With PBE0, we obtain for Cl2 Li1 O4 Sb3 (No. 38) (biaxial ε$_∥$ = +3%, (100) plane) a computed bandgap of 3.59 eV.
With r2SCAN+D3(BJ), we obtain for Ca1 K1 Rb1 Sb2 Sr1 (No. 25) (remark: doubtful: it includes the strain energy of another functional's geometry) an E$_{mix}$ (ref. RbKCa$_2$Sb$_2$ and RbKSr$_2$Sb$_2$, both P4mm) of 10.93 meV atom⁻¹.
Calculations on As4 Rh4 S1 Te3 (No. 8) (using the Rh$_4$As$_4$Se$_3$S cell parameters) with MACE-MPA-0 (machine-learned potential) (remark: without LO-TO splitting) yield a maximum zone-center phonon frequency (no LO-TO splitting) of 317 cm⁻¹.
When MnB2 (P6/mmm) is measured, the formation enthalpy is -63.4 kJ/mol (at 298 K, by high-temperature solution calorimetry). With r2SCAN+rVV10, we obtain for AlB2-type manganese diboride an enthalpy of formation of -0.37 eV atom⁻¹.
With LDA, we obtain for chalcopyrite CdSnP2 (I-42d) a volume of 24.8 Å³ per atom.
Calculations on Cu1 Hf2 Ru1 (No. 225) with r2SCAN yield an enthalpy of formation of -0.43 eV atom⁻¹.
Calculations on ScIn2AlN4 (Cmmm) with PBEsol yield a computed bandgap of 1.05 eV.
Measurements on Mo3Si (Pm-3n) find a formation enthalpy of -125.2 kJ/mol (298 K, combustion calorimetry). Calculations on A15 trimolybdenum silicide (No. 223) with OFR2 yield an enthalpy of formation of -0.31 eV atom⁻¹.